DFT results

rhombohedral ZrVC₂ (space group R3̄m), (112̄0) surface plane, 7.8 Å film | r²SCAN | electronic density of states near the Fermi level (within about 0.2 eV) 0.343 states/eV per atom
orthorhombic ordered PtGe₀.₅Si₀.₅ (space group Pmc2₁), (010) surface plane, 18.3 Å film | GGA-PBE | electronic density of states near the Fermi level (within about 0.2 eV) 0.411 states/eV per atom
cubic AgPb (space group Pm3̄m), (110) surface plane, 10.3 Å film | r²SCAN | electronic density of states near the Fermi level (within about 0.2 eV) 0.508 states/eV per atom
monoclinic HfVS₄ (space group P2/m) | GGA-PBE | electronic density of states near the Fermi level (within about 0.2 eV) 0.441 states/eV per atom | spin polarization near the Fermi level 88.99 % | largest local magnetic moment (spin contribution) 1.289 Bohr magnetons
TaWSi4 (space group C2/m), (100) surface, 4.0 Å film | GGA-PBE | electronic density of states near the Fermi level (within about 0.2 eV) 0.755 states/eV per atom
tetragonal Hf₂TiN₃ (space group I4/mmm) | GGA-PBE | electronic density of states near the Fermi level (within about 0.2 eV) 0.344 states/eV per atom
PdAu2, (001) film, about 12 Å thick | LDA+SOC | electronic density of states near the Fermi level (within about 0.2 eV) 0.468 states/eV per atom
Te (space group Pm-3m), (001) surface, 16.0 Å film | LDA | electronic density of states near the Fermi level (within about 0.2 eV) 0.632 states/eV per atom
titanium dihydride, (101) film, about 8 Å thick, with F for the outermost H | LDA | electronic density of states near the Fermi level (within about 0.2 eV) 0.566 states/eV per atom
hexagonal Sc₂Al (space group P6₃/mmc), (101̄0) surface plane, 12.6 Å film | GGA-PBEsol | electronic density of states near the Fermi level (within about 0.2 eV) 1.052 states/eV per atom
orthorhombic AuCuSn₂ (space group Imm2), (010) surface plane, 10.7 Å film | GGA-PBE | electronic density of states near the Fermi level (within about 0.2 eV) 0.477 states/eV per atom
FeMo2 (space group P-3m1), (11-20) surface, 10.9 Å film | PW91 | electronic density of states near the Fermi level (within about 0.2 eV) 0.805 states/eV per atom | spin polarization near the Fermi level -4.72 % | largest local magnetic moment (spin contribution) 2.627 Bohr magnetons
tetragonal CuMnAs (space group P4/nmm), (100) surface plane, 7.1 Å film | GGA-PBE (remark: not the ground state) | electronic density of states near the Fermi level (within about 0.2 eV) 0.625 states/eV per atom | spin polarization near the Fermi level -9.41 % | largest local magnetic moment (spin contribution) 3.175 Bohr magnetons
cubic cobalt metal (space group Fd3̄m) | GGA-PBE | electronic density of states near the Fermi level (within about 0.2 eV) 1.117 states/eV per atom | spin polarization near the Fermi level -71.90 % | largest local magnetic moment (spin contribution) 1.761 Bohr magnetons [expt.: Co (P63/mmc): ordered moment = 1.71 μB (powder, for Co)]
hcp Ag (space group P63/mmc), (0001) surface, 9.6 Å film | SCC-DFTB (tight binding) | electronic density of states near the Fermi level (within about 0.2 eV) 0.362 states/eV per atom
hexagonal FeNi (space group P6̄m2), (112̄0) surface plane, 5.0 Å film | vdW-DF-C09 | electronic density of states near the Fermi level (within about 0.2 eV) 1.065 states/eV per atom | spin polarization near the Fermi level -63.45 % | largest local magnetic moment (spin contribution) 3.079 Bohr magnetons
MnP-type nickel monosilicide (space group Pnma), (001) surface plane, 8.2 Å film | vdW-DF-C09 | electronic density of states near the Fermi level (within about 0.2 eV) 0.428 states/eV per atom
orthorhombic ordered Hf₀.₅Zr₀.₅N (space group Pmmn), (100) surface plane, 7.9 Å film | GGA-PBE | electronic density of states near the Fermi level (within about 0.2 eV) 0.520 states/eV per atom
phi-AgIn2 (space group I4/mcm), (101) surface, 11.2 Å film | GGA-PBE (remark: doubtful) | electronic density of states near the Fermi level (within about 0.2 eV) 0.392 states/eV per atom
rutile vanadium(IV) oxide, (100) surface plane, 11.3 Å film | LDA | electronic density of states near the Fermi level (within about 0.2 eV) 0.649 states/eV per atom
orthorhombic IrPtGe₂ (space group Pmn2₁) | r²SCAN | electronic density of states near the Fermi level (within about 0.2 eV) 0.131 states/eV per atom
orthorhombic ordered Ta₀.₂₅Nb₀.₇₅Ru (space group Cmmm), (010) surface plane, 11.9 Å film | r²SCAN | electronic density of states near the Fermi level (within about 0.2 eV) 0.791 states/eV per atom
rhombohedral Zr₃CN (space group R3̄) | GGA-PBE | electronic density of states near the Fermi level (within about 0.2 eV) 0.721 states/eV per atom
NbSTe (space group R3m), sheet, 1 layer | rSCAN | electronic density of states near the Fermi level (within about 0.2 eV) 1.090 states/eV per atom
monoclinic Ti₂Nb₅ (space group C2/m), (110) surface plane, 13.5 Å film | GGA-PBE | electronic density of states near the Fermi level (within about 0.2 eV) 1.542 states/eV per atom
trigonal PtSeTe (space group P3m1), (112̄0) surface plane, 9.8 Å film | GGA-PBE | electronic density of states near the Fermi level (within about 0.2 eV) 0.290 states/eV per atom
cubic titanium (space group Fm3̄m), (001) surface plane, 6.2 Å film | PW91 | electronic density of states near the Fermi level (within about 0.2 eV) 2.321 states/eV per atom
Pd3B (space group Pnma), (001) surface, 4.8 Å film | GGA-PBEsol | electronic density of states near the Fermi level (within about 0.2 eV) 0.370 states/eV per atom
RuIr (space group P-6m2), (11-20) surface, 4.1 Å film | GGA-PBEsol | electronic density of states near the Fermi level (within about 0.2 eV) 1.808 states/eV per atom
CeS (space group Fm-3m), (110) surface, 16.1 Å film | r²SCAN (remark: doubtful) | electronic density of states near the Fermi level (within about 0.2 eV) 2.359 states/eV per atom
HfCoNiSi2 (space group I-4m2), (100) surface, 7.4 Å film | LDA | electronic density of states near the Fermi level (within about 0.2 eV) 0.744 states/eV per atom
L11 NiCu (space group R-3m), (11-20) surface, 7.5 Å film | GGA-PBE | electronic density of states near the Fermi level (within about 0.2 eV) 1.076 states/eV per atom | spin polarization near the Fermi level -55.92 % | largest local magnetic moment (spin contribution) 0.564 Bohr magnetons